First-principles data

| Formula | Symmetry | Case | Functional | Average volume per atom [A^3/atom] | experiment |
|---|---|---|---|---|---|
| Zr5Li | P4/mmm | - | r²SCAN+SOC | 22.4 | - |
| CdSnGeZnO4 | Pm | - | MACE-MPA-0 (machine-learned potential) | 16.2 | - |
| RuPd | R-3m | - | HISS | 13.8 | - |
| Ga2Zn3Se6 | R3 | - | GGA-PBEsol | 23.4 | - |
| Ga2Fe2Rh3Co | Fmmm | - | r²SCAN | 13.1 | - |
| Cs2GeP2 | Ibam | - | r²SCAN | 34.7 | - |
| CrV | Pm-3m | - | rSCAN | 12.2 | - |
| SC16 aluminium arsenide | - | - | MS1 | 21.3 | AlAs (F-43m): volume 22.67 Å³/atom (diffraction) |
| AuIn2SbTe2 | I-4m2 | - | PET-OMAD-S (machine-learned potential) | 33.4 | - |
| GePbN2O | Cm | - | PET-MAD-S 1.6+D3(BJ) (machine-learned potential) | 16.7 | - |
| GaHgAg2F6 | C2/m | - | PET-MAD-S 1.6 (machine-learned potential) | 13.3 | - |
| Al6BSb7 | R3m | - | r²SCAN | 27.9 | - |
| AlBN2 | P-4m2 | - | r²SCAN | 8.1 | - |
| B2 barium monotelluride | - | - | rVV10 | 38.5 | BaTe (Fm-3m): volume 42.62 Å³/atom (diffraction) |
| Zn3PtMg3Ge2 | P-62m | - | r²SCAN | 17.2 | - |
| Zn2Hg2STe3 | Pm | - | SOGGA | 28.4 | - |
| HgSnS2 | R-3m | - | MACE-MPA-0 (machine-learned potential) | 27.7 | - |
| Al3In2P2As3 | R3m | - | GFN1-xTB (tight binding) | 23.4 | - |
| InZr2C | R3m | - | r²SCAN | 18.4 | - |
| Ir4Cu3Ge2 | P-3m1 | - | HSE | 13.2 | - |
| ZnYSr | I4/mmm | - | r²SCAN | 32.2 | - |
| ZnCd4MgS6 | P3m1 | - | PET-MAD-S 1.6 (machine-learned potential) | 23.9 | - |
| Ti3ZrS8 | R-3m | P = 3 GPa | GGA-PBEsol | 18.6 | - |
| cadmium monosulfide | P63mc | P = 10 GPa | r²SCAN | 22.4 | CdS (F-43m) at ambient pressure: volume 24.81 Å³/atom (diffraction) |
| copper aluminum dioxide | I-42d | - | r²SCAN+D3(BJ)-ATM | 10.8 | CuAlO2 (R-3m): volume 10.04 Å³/atom (diffraction) |
| Zn2AuTa3 | P4/mmm | - | r²SCAN | 16.2 | - |
| Cu2MnSiSe4 | I-42m | -0.8% biaxial strain in the (001) plane | GGA-PBEsol | 20.9 | - |
| YZrCu2Ge2 | P-6m2 | - | PET-MAD-S 1.6 (machine-learned potential) | 17.9 | - |
| CuK2F2Br2 | C2/m | - | PBEsol+U | 21.7 | - |
| GaInSc2N4 | P4mm | - | PET-MAD-S 1.6 (machine-learned potential) | 11.2 | - |
| GaTi6As2 | P-62m | - | mBEEF | 16.0 | - |
| La4Ga2Al4SnGe | Imm2 | - | HSE | 24.8 | - |